Computed values

We ran PBE+U on Li3MgV8O16 (Cm) and found that its a is 10.34 Å, its b-axis lattice constant is 6.042 Å, its lattice constant c is 10.31 Å and its ∠(a, c) of the conventional cell is 108.2 deg.
We ran HSE06@PBE on MgZnO2 (P4/mmm) (+1% biaxial strain in the (001) plane) and found that its theoretical bandgap is 3.13 eV. Experimentally, MgZnO2 (alloy, P63mc) has a band gap of 4.5 eV (film).
When AgCu3Pd2Sn2 (R3m, no. 160) is calculated with MACE-MPA-0 (machine-learned potential) (remark: without LO-TO splitting), the highest Γ-point phonon frequency is 179 cm-1.
We ran PBE+D3(BJ) on Te2As2S (C2/m, no. 12) ((100)-plane biaxial strain: +1.2%) and found that its a is 13.27 Å, its b-axis lattice constant is 3.913 Å, its lattice constant c is 9.752 Å, its density ρ is 5.791 g/cm3, its average distance from each atom to its closest neighbor is 2.631 Å and its min. Te–1NN distance is 2.701 Å.
When TiCo2NiSi2 (Pmn21, no. 31) is calculated with RPBE, the density of states within about 0.4 eV of the Fermi energy is 0.795 states/eV per atom.
We ran DFT (PBEsol) on nickeline (nickel arsenide) (P63/mmc, no. 194) ((10-10)-plane biaxial strain: +2%) and found that its lattice constant c is 5.042 Å, its density ρ is 7.859 g/cm3, its average distance from each atom to its closest neighbor is 2.422 Å, its min. As–1NN distance is 2.422 Å, its longest As bond length in the first coordination shell is 2.434 Å and its perpendicular strain ε⊥ along the (10-10) normal is -2.297 %. When unstrained NiAs (NiAs type, P63/mmc) is measured, a = 3.6, c = 5 Å. When unstrained NiAs (niccolite, hexagonal, P63/mmc) is measured, the density is 7.77 g/cm³.
We ran DFT (PBEsol) on InGa3N2As2 (Pm, no. 6) and found that its a is 6.070 Å, its b-axis lattice constant is 3.580 Å, its lattice constant c is 6.406 Å, its density ρ is 5.989 g/cm3, its average distance from each atom to its closest neighbor is 2.128 Å and its ∠(a, c) of the conventional cell is 91.46 deg.
We ran DFT (PBEsol) on TiSi2C2Sn (P3m1, no. 156) (remark: doubtful) and found that its spin polarization P close to the Fermi level is 35.71 %.
When Mg5Cd3Se8 (P222, no. 16) is calculated with HSE06@PBE, the theoretical bandgap is 2.65 eV.
When ScGaAlN3 (Imm2, no. 44) ((001)-plane biaxial strain: -1%) is calculated with DFT (PBE) (remark: without LO-TO splitting), the highest Γ-point phonon frequency is 625 cm-1.
When TaSiAs (P4/nmm, no. 129) is calculated with BLYP, the wavenumber of the lowest-lying optical phonon at the Brillouin zone centre (negative if imaginary) is 92.11 cm-1.
When Li4ZrTiSi2O10 (P4mm, no. 99) ((001)-plane biaxial strain: -1.2%) is calculated with HSE06 hybrid DFT, the theoretical bandgap is 5.24 eV.
We ran DFT (PBEsol) on MnP-type chromium phosphide ((001)-plane biaxial strain: -0.75%) and found that its density of states within about 0.2 eV of the Fermi energy is 0.824 states/eV per atom, its energy difference ΔE with respect to the unstrained lattice is 1.836 meV atom⁻¹ and its direction-averaged in-plane stress σip (positive for tension) is -3.157 GPa.
When HfNiSi (F-43m) (-2.25% biaxial strain in the (001) plane) is calculated with PW91, the mean atomic volume is 15.8 Å³/atom.
When LiFeSiO4 (Pnma, no. 62) is calculated with r2SCAN meta-GGA, the largest atomic spin magnetic moment is 4.150 μ_B.
When In4Ga3AlN8 (Pm, no. 6) ((001)-plane biaxial strain: +2%) is calculated with DFT (PBE), the longest Al bond length in the first coordination shell is 1.998 Å and the perpendicular strain ε⊥ along the (001) normal is -1.587 %.